Calculated properties

Q: What does DFT-PBEsol give for Zn3HgCd6S2Te8 (P1)?
A: The volume per atom is 30.1 Å^3/atom.

Task: estimate the DFT-r2SCAN result for Ag4Zn2SnSiO8 (P1) (-1.6% biaxial strain in the (100) plane).
Answer: volume per atom 13.8 Å^3/atom

Task: estimate the revTPSS result for Au2SnSb (P4/mmm) (ε_[110] = +0.8%, uniaxial).
Answer: volume per atom 22.7 Å^3/atom

Measurements on CaC2 (P-1) find a volume of 16.32 Å³/atom (diffraction).
Task: estimate the MACE-MPA-0 (machine-learned potential) result for CaC2 (P-1) (remark: doubtful).
Answer: volume per atom 16.4 Å^3/atom

Task: estimate the DFT-r2SCAN result for SrMg4O5 (C2/m) (+3% biaxial strain in the (001) plane).
Answer: volume per atom 11.4 Å^3/atom

Task: estimate the HISS result for B2 PdAl (Pm-3m) (-0.5% uniaxial strain along [111]).
Answer: volume per atom 14.1 Å^3/atom

Task: estimate the DFT-r2SCAN result for MgZrN2 (P3m1).
Answer: volume per atom 12.7 Å^3/atom

Task: estimate the DFT-PBEsol result for NaRuBi2O6 (R3).
Answer: volume per atom 13.5 Å^3/atom

Q: What does DFT-PBEsol give for TaPb2 (P6222)?
A: The volume per atom is 22.5 Å^3/atom.

Q: What does r2SCAN+D3(BJ) give for Li2IrBr2Cl4 (P-1) ((001) in-plane biaxial strain of +2%)?
A: The volume per atom is 22.1 Å^3/atom.

Task: estimate the MACE-MPA-0 (machine-learned potential) result for Ni8Al2P (Immm) (ε_[100] = +2.4%, uniaxial).
Answer: volume per atom 11.8 Å^3/atom

Q: What does HSE06+D3 give for HfZr2S5Te (P1) ((001) in-plane biaxial strain of -2%)?
A: The volume per atom is 24.1 Å^3/atom.

Q: What does DFT-PBEsol give for Cu4Rh2NiAl7 (C2/m)?
A: The volume per atom is 12.8 Å^3/atom.

In experiments on TiS2 (P-3m1), the volume is 19.14 Å³/atom (diffraction).
Task: estimate the DFT (LDA) result for 1T-TiS2 (P-3m1).
Answer: volume per atom 17.3 Å^3/atom

Task: estimate the rVV10 result for UPt4Cd (F-43m) (remark: not the ground state).
Answer: volume per atom 19.0 Å^3/atom

Q: What does DFT-PBEsol give for Li2Ge2S3 (C2/m)?
A: The volume per atom is 20.1 Å^3/atom.

Task: estimate the SevenNet-0 (machine-learned potential) result for Ca5Au4Mg (P4/mmm).
Answer: volume per atom 25.7 Å^3/atom

Task: estimate the PET-MAD-S 1.6 (machine-learned potential) result for PdInF6 (P2/c).
Answer: volume per atom 13.6 Å^3/atom

Q: What does SevenNet-l3i5 (machine-learned potential) give for SnGe3S4 (Pmmm) (at 1.5 GPa)?
A: The volume per atom is 21.0 Å^3/atom.

Task: estimate the DFT-PBEsol result for Ti3Co2Ni (C2/c) (ε_[001] = -0.75%, uniaxial).
Answer: volume per atom 12.9 Å^3/atom

In the lab, C12H18Cd2Cl4N6S2 (P-1) shows a volume of 12.17 Å³/atom (150 K, diffraction).
Task: estimate the PET-OMAD-S+D3(BJ) (machine-learned potential) result for C12H18Cd2Cl4N6S2 (P-1).
Answer: volume per atom 11.4 Å^3/atom

Task: estimate the PET-OMat-S (machine-learned potential) result for Ir3Se2Te4 (C2/m) (ε_[100] = +1.5%, uniaxial).
Answer: volume per atom 23.1 Å^3/atom

Task: estimate the HSEsol result for Ti4InN2S (P-6m2) (-1.2% biaxial strain in the (11-20) plane).
Answer: volume per atom 12.5 Å^3/atom

In the lab, NiGe (Pnma) shows a volume of 13.40 Å³/atom (diffraction).
Task: estimate the DFT-PBEsol result for orthorhombic NiGe (Pnma).
Answer: volume per atom 13.1 Å^3/atom

Q: What does SevenNet-l3i5 (machine-learned potential) give for BaNiF6 (R-3m) ((0001) in-plane biaxial strain of +4.5%)?
A: The volume per atom is 15.0 Å^3/atom.

Q: What does DFT-PBEsol give for VAg (P21/m)?
A: The volume per atom is 14.9 Å^3/atom.

Q: What does DFT-HSE06 give for ZrPt5Co2 (I4/mmm) (spins ferromagnetic)?
A: The volume per atom is 15.2 Å^3/atom.

Q: What does DFT-PBEsol give for RhCo2Ni (Pmm2)?
A: The volume per atom is 11.4 Å^3/atom.

Task: estimate the DFT-r2SCAN result for CaRhCl6 (R-3).
Answer: volume per atom 23.9 Å^3/atom

Q: What does DFT (LDA) give for Nb3S2 (I4/mmm)?
A: The volume per atom is 16.2 Å^3/atom.

Task: estimate the DFT-r2SCAN result for Mg2CdHg2Te5 (C2221).
Answer: volume per atom 34.7 Å^3/atom

Q: What does DFT-PBEsol give for TiW2Mo4Al (R3m) (ordered, space group R3m, 50% unlike pairs)?
A: The volume per atom is 15.3 Å^3/atom.